Simulation summary

## S2SnTe2Ti, sheet
r²SCAN+D3(BJ)-ATM results
calculated electronic band gap: 0.00 eV

## AlGaIn2O4 (P-3m1, No. 164), neutral vacant gallium site (VGa), 32-atom supercell
PBEsol0 results
total magnetization of the cell: 3 μB
largest local magnetic moment (spin contribution): 0.322 μB

## Ge2Sb2Se2S3 (Cm)
r²SCAN+rVV10 results
remark: doubtful: it includes the strain energy of another functional's geometry
excess enthalpy over a mechanical mixture of Cm Ge2Sb2Se5 and Cm Ge2Sb2S5: 4.394 meV/atom

## BeCdSSe (R3m, No. 160)
GGA-PBEsol results
volume per atom: 20.7 A^3/atom

## As2S4Sb2SeTe, sheet
PBEsol+D3(BJ) results
remark: doubtful
electron affinity: 4.71 eV

## Ba2SrO3 (P-3m1), neutral Cu interstitial, 24-atom cell
GGA-PBE results
remark: doubtful
total magnetization of the cell: 0.103 μB
largest local magnetic moment (spin contribution): 0.002 μB

## GeHg4Se8Ti (C2, No. 5), neutral vacant mercury site (VHg) (site 2 of 3), 28-atom supercell, referenced to the pure elements
GGA-PBEsol results
ΔE_f: 1.51 eV

## hexagonal chromium disilicide, tin replacing silicon (SnSi), 1-in-18 replacement
LDA results
remark: doubtful: it includes the strain energy of another functional's geometry
substitutional energy: 2.55 eV

## zinc-blende magnesium selenide(110) surface (F-43m, No. 216), 10.5 Å thick film
PBE+D3(BJ)+SOC results
valence band maximum below the vacuum level: 6.12 eV

## half-Heusler PdSnZr(110) surface, 11.2 Å thick film
GGA-PBEsol results
work function: 4.16 eV

## Ga3SbS4 (I4/mmm)
LDA results
calculated electronic band gap: 0.00 eV

## AsP3TlY3Zn (R3m, No. 160)
PET-OMat-S (machine-learned potential) results
volume per atom: 31.0 A^3/atom

## B20 MnSi (P213), neutral Si vacancy, 32-atom cell
r²SCAN results
density of states N(E) averaged over approximately E_F ± 0.4 eV: 0.560 states/eV per atom
DOS spin polarization near E_F: 2.22 %
total magnetization of the cell: 31.01 μB
largest local magnetic moment (spin contribution): 2.386 μB

## plumbous bromide (P3m1, No. 156)
HSE03 results
calculated widest gap in the density of states around E_F: 3.169 eV
calculated E_gap (HOMO-LUMO): 3.169 eV
measured: PbBr2 (Pnma): optical gap = 3.93 eV (8 K, two-photon excitation spectroscopy)

## GST225(010) surface (Cm, No. 8), 6.0 Å thick film
LDA results
valence band maximum below the vacuum level: 4.60 eV

## zincite (zinc monoxide), neutral oxygen self-interstitial (O(i)), 36-atom cell, Zn-rich growth conditions
GGA-PBE results
ΔE_f: 4.69 eV